Lattice constant c: calculated and measured

### γ''-NbNi3
| source | value | notes |
|---|---|---|
| PBE | 7.49 Å | calculated |
| PBEsol | 7.385 Å | calculated |
| r2SCAN | 7.417 Å | calculated |
| measured | 7.41 Å | D022 |
| measured | 7.406 Å | γ'' (body-centred tetragonal) |

### ErTlTe2 (R-3m)
| source | value | notes |
|---|---|---|
| PBEsol | 23.44 Å | calculated |
| measured | 24.24 Å | α-NaFeO2 type |

### tetragonal CsPb2Br5 (I4/mcm)
| source | value | notes |
|---|---|---|
| r2SCAN | 15.55 Å | calculated |
| LDA | 14.54 Å | calculated |
| HSE06 | 15.98 Å | calculated |
| LAK | 15.22 Å | calculated |
| PBE0 | 15.96 Å | calculated |
| vdW-DF-cx | 14.96 Å | calculated |
| PBEsol | 15.25 Å | calculated |
| PBE | 16.06 Å | calculated |
| measured | 15.197 Å | powder XRD |
| measured | 15.179 Å | layered tetragonal, single crystal, 300 K, single-crystal XRD |

### AgCoO2 (R-3m)
| source | value | notes |
|---|---|---|
| r2SCAN | 17.79 Å | calculated |
| PBEsol | 18.34 Å | calculated |
| measured | 18.336 Å | 3-layer polytype, powder |

### LuAgSn (P63mc)
| source | value | notes |
|---|---|---|
| r2SCAN | 7.286 Å | calculated |
| measured | 7.232 Å | Guinier X-ray powder diffraction |

### Sr3Ir2O7 (I4/mmm)
| source | value | notes |
|---|---|---|
| PBEsol | 20.48 Å | calculated |
| measured | 20.892 Å | tetragonal Ruddlesden-Popper n=2, single crystal, 300 K, single-crystal x-ray diffraction |
| measured | 20.879 Å | tetragonal, earlier tetragonal refinement |

### LuAgSn (P-62m)
| source | value | notes |
|---|---|---|
| r2SCAN | 4.43 Å | calculated |
| measured | 4.425 Å | polycrystal, X-ray diffraction |

### Cs4Au7Sn2 (R-3m)
| source | value | notes |
|---|---|---|
| r2SCAN | 29.68 Å | calculated |
| PBEsol | 29.29 Å | calculated |
| measured | 29.233 Å | structure determination |

### KNa2BN2 (I4/mmm)
| source | value | notes |
|---|---|---|
| LDA | 10.23 Å | calculated |
| r2SCAN | 10.26 Å | calculated |
| HSE06 | 10.33 Å | calculated |
| measured | 10.301 Å | X-ray powder diffraction |

### K3FeO2 (P41212)
| source | value | notes |
|---|---|---|
| PBEsol | 14.3 Å | calculated |
| measured | 14.027 Å | X-ray powder diffraction |
| measured | 14.068 Å | diffraction |

### Cs2KMnF6 (I4/mmm)
| source | value | notes |
|---|---|---|
| PBE+U | 9.498 Å | calculated |
| measured | 9.265 Å | tetragonal distorted elpasolite |

### U2Co2Al (P4/mbm)
| source | value | notes |
|---|---|---|
| r2SCAN | 3.355 Å | calculated |
| PBEsol | 3.338 Å | calculated |
| measured | 3.461 Å | U3Si2 type |